With PBEsol, we obtain for CoGeNiSi (Pmm2) (uniaxially strained by +0.8% along [001]) a largest Co–ligand distance in the first coordination shell of 2.962 Å and a ⟨ε<sub>⊥</sub>⟩ of -0.253 %. With PBE, we obtain for MgSe<sub>2</sub>Zn (P3m1) ((0001) biaxial strain, ε = +2.4%) an a-axis lattice constant of 4.246 Å, a c-axis lattice parameter of 6.671 Å, a D<sub>calc</sub> of 3.947 g/cc, an avg. NN distance r<sub>NN</sub> of 2.532 Å, a shortest Zn–X distance (X in the first shell) of 2.490 Å and a largest Zn–ligand distance in the first coordination shell of 2.563 Å. With PBEsol+U, we obtain for NbZr2O6 (Immm) a DOS within ~0.2 eV of E<sub>F</sub> of 0.644 states/eV per atom. Calculations on Sn2Re2S7Se (Pm) with PBE+D3(BJ) yield an E<sub>f</sub> of -0.28 eV atom⁻¹. Calculations on SnReS2Se2 (P3m1) with rev-vdW-DF2 yield an atomic volume of 22.0 Å³/atom. Calculations on C<sub>2</sub>SiW (P6<sub>3</sub>mc) with PBE (remark: doubtful: it includes the strain energy of another functional's geometry) yield an E<sub>f</sub> of 0.29 eV atom⁻¹. Calculations on MgSe (P6<sub>3</sub>mc) (fixed MgS cell) with LAK yield an electron band mass of 0.41 m0. Calculations on Hg<sub>2</sub>Mg<sub>2</sub>Se<sub>3</sub>Te (P3m1) with PBE (remark: without LO-TO splitting) yield a highest optical phonon frequency at Γ of 288 1/cm. Calculations on GeO<sub>6</sub>SrTi<sub>2</sub> (P4/mmm) (under 2 GPa) with PBEsol yield a calculated bandgap energy of 1.98 eV. Experiment gives WS2 (P63/mmc) a band gap of 1.4 eV (bulk, indirect). Calculations on WS2 (P63/mmc) with PBE0@PBE yield a calculated bandgap energy of 2.00 eV. With PBEsol, we obtain for Mg<sub>6</sub>S<sub>4</sub>SnTe<sub>3</sub> (Immm) (under biaxial strain of +1% in the (001) plane, other dimensions fixed) an avg. NN distance r<sub>NN</sub> of 2.675 Å, a shortest Mg–X distance (X in the first shell) of 2.565 Å and a largest Mg–ligand distance in the first coordination shell of 2.980 Å. With PET-OMAD-S (machine-learned potential), we obtain for In<sub>2</sub>STe (P4/mmm) an atomic volume of 25.7 Å³/atom. Calculations on AgCl<sub>4</sub>In (C2/m) (under biaxial strain of +1.5% in the (100) plane, other dimensions fixed) with LDA yield a lowest optical-branch frequency at the BZ center (negative for an imaginary mode) of 33.87 1/cm. With GFN1-xTB (tight binding), we obtain for C<sub>5</sub>MoSi<sub>4</sub> (P3m1) (uniaxially strained by +3% along [0001]) an atomic volume of 12.1 Å³/atom. With CHGNet 0.3.0 (machine-learned potential), we obtain for AgCoFePb (F-43m) (under 6 GPa) an atomic volume of 16.0 Å³/atom. With PBE, we obtain for Co<sub>3</sub>RuSi<sub>8</sub> (C2/m) an atomic volume of 13.4 Å³/atom. With PET-OMAD-S (machine-learned potential), we obtain for chalcopyrite CuGaTe2 (I-42d) (-0.8% biaxial strain in the (001) plane) a strain-induced change in total energy of 0.669 meV per atom and an average in-plane stress (tensile positive) of -0.504 GPa. With PET-OMAD-S (machine-learned potential), we obtain for Al<sub>2</sub>Cu<sub>2</sub>Se<sub>3</sub>Te (C2) (uniaxially strained by -0.8% along [100]) a strain-induced change in total energy of 0.257 meV per atom and a uniaxial stress σ (positive in tension) of -0.452 GPa. Calculations on O<sub>2</sub>SeY<sub>2</sub> (P-3m1) (uniaxial strain ∥ [0001]: +2%, transverse dimensions constant) with HSE06@PBE yield a calculated bandgap energy of 3.05 eV. When unstrained AlSb (zincblende, F-43m) is measured, the smallest direct gap is 2.22 eV (298 K, electroreflectance). With GW (G0W0 from PBE), we obtain for AlSb (F-43m) ((001) biaxial strain, ε = -2.4%) a calculated minimum direct band gap of 2.140 eV. With PBEsol, we obtain for ZrTi3Si3Ge (Pm) (-4.5% biaxial strain in the (001) plane, other dimensions held) (remark: doubtful) a strain-induced change in total energy of 79.20 meV per atom. Calculations on W2SeTe3 (P3m1) (+1.2% biaxial strain in the (0001) plane) with rVV10 (remark: without LO-TO splitting) yield a highest optical phonon frequency at Γ of 254 1/cm. With GLLB-SC, we obtain for GeMg<sub>3</sub>O<sub>4</sub> (Cm) a direction-averaged hole mass m<sub>h</sub> (harmonic mean) of 2.606 m0. Calculations on AlGa<sub>2</sub>LuO<sub>6</sub> (R3) (uniaxially strained by -2% along [0001]) with r2SCAN yield an electron band mass of 0.33 m0. With LDA, we obtain for hcp Y (P63/mmc) a DOS within ~0.2 eV of E<sub>F</sub> of 1.896 states/eV per atom and a mean Fermi velocity ⟨v<sub>F</sub>⟩ of 2.995 10⁵ m/s. With PET-OMat-S (machine-learned potential), we obtain for AlGaInSb<sub>3</sub> (Imm2) ((100) biaxial strain, ε = -2%) an atomic volume of 31.3 Å³/atom. When O2Zr (P21/c) is measured, the volume is 11.72 Å³/atom (diffraction). Calculations on rutile-type O<sub>2</sub>Zr with RPBE yield an atomic volume of 13.3 Å³/atom. In experiments on BaO6SrTi2 (alloy, Pm-3m), the smallest direct gap is 3.96 eV (film, optical transmittance). Calculations on BaO<sub>6</sub>SrTi<sub>2</sub> (P4mm) ((001) biaxial strain, ε = -1.6%) with PBE0+D3(BJ)-ATM yield a calculated minimum direct band gap of 4.174 eV. Calculations on CaCdF<sub>4</sub> (R-3m) (fixed PbCdF<sub>4</sub> cell) with HSE06@PBE yield a calculated bandgap energy of 5.69 eV. With PBE+U, we obtain for K<sub>2</sub>Mn<sub>5</sub>Na<sub>6</sub>O<sub>10</sub> (Cm) a net magnetic moment μ of 0.74 μB per atom. With vdW-DF, we obtain for cubic perovskite CdF<sub>3</sub>Rb (remark: without LO-TO splitting) a highest optical phonon frequency at Γ of 370 1/cm. Calculations on Sc2InGaO6 (R3) (+3% uniaxial strain along [1-100]) with HSE03 yield a calculated minimum direct band gap of 4.582 eV.